Simulation summary

awaruite (FeNi3), +1.5% uniaxial strain along [001] by optB88-vdW → volume per atom 11.1 Å³ per atom; vs measured: unstrained FeNi3 (Pm-3m): volume = 11.14 Å³/atom (diffraction)
Cd5ZnS5Se (P3m1, #156), at 1 GPa by PET-OMAD-S (machine-learned potential) → volume per atom 24.0 Å³ per atom
Ga2PAs (Cm, #8), -1.5% uniaxial strain along [100] by PBEsol → volume per atom 21.2 Å³ per atom
MoReS3Se (P-6m2, #187), +2% biaxial strain in the (0001) plane by PBE+D3(BJ) → volume per atom 18.0 Å³ per atom